Calculated properties

[r²SCAN] YFe4Sb2 [P42/mnm]: mean atomic volume = 17.7 Å3/atom
[r²SCAN] MgLi6H8 [Fm-3m, #225]: mean atomic volume = 9.0 Å3/atom
[r²SCAN] CaRbPO4 [P21/m, #11]: mean atomic volume = 15.9 Å3/atom
[r²SCAN] Au3Mg2Ca3 [P63/mcm, #193]: mean atomic volume = 23.9 Å3/atom
[r²SCAN] Cr5GaSe8 [C2/m, #12]: mean atomic volume = 21.4 Å3/atom
[r²SCAN] Cu4ScY [Immm, #71]: mean atomic volume = 16.9 Å3/atom
[r²SCAN] CsKH6TeO10S [P21/c, #14]: mean atomic volume = 12.6 Å3/atom
[r²SCAN] PaRuRh2H [P4/mmm]: mean atomic volume = 13.4 Å3/atom
[r2SCAN+U] CoNi2Na2O6 [C2/m, #12]: mean atomic volume = 10.4 Å3/atom
[r2SCAN+U] FeClF [P42/mmc, #131]: mean atomic volume = 17.0 Å3/atom
[r²SCAN] Ir2La2Ge2C [C2/m, #12]: mean atomic volume = 19.8 Å3/atom
[r²SCAN] Rh2LaSi2N [I4/mmm, #139]: mean atomic volume = 15.8 Å3/atom
[r2SCAN+rVV10] U3InK3S8 [R-3m, #166]: mean atomic volume = 27.6 Å3/atom
[r²SCAN] BiIrSb [P21/c, #14]: mean atomic volume = 23.7 Å3/atom
[r2SCAN+rVV10] C6H8N2 [P21/c, #14]: mean atomic volume = 8.7 Å3/atom [experiment: volume = 9.10 Å³/atom (5 K, diffraction)]
[r²SCAN] TlLa(CO3)2 [C2/c]: mean atomic volume = 14.9 Å3/atom
[r²SCAN] TiMgF6 [R-3, #148]: mean atomic volume = 13.2 Å3/atom
[r2SCAN+rVV10] Cs2SrCaI6 [Fm-3m]: mean atomic volume = 48.4 Å3/atom
[r²SCAN] ZnSc2Se [Cmcm, #63]: mean atomic volume = 19.9 Å3/atom
[r²SCAN] AuCoMn4N2 [P-6m2, #187]: mean atomic volume = 11.8 Å3/atom
[r²SCAN] Be2BiRbF8 [R32, #155]: mean atomic volume = 14.8 Å3/atom
[r2SCAN+rVV10] TaP4S6Cl5 [P-1, #2]: mean atomic volume = 24.7 Å3/atom
[r²SCAN] Ni4Rh3Ir [C2/m]: mean atomic volume = 12.5 Å3/atom
[r2SCAN+rVV10] CrO3 [Pnma, #62]: mean atomic volume = 13.6 Å3/atom [experiment: CrO3 (Ama2): volume = 14.71 Å³/atom (diffraction)]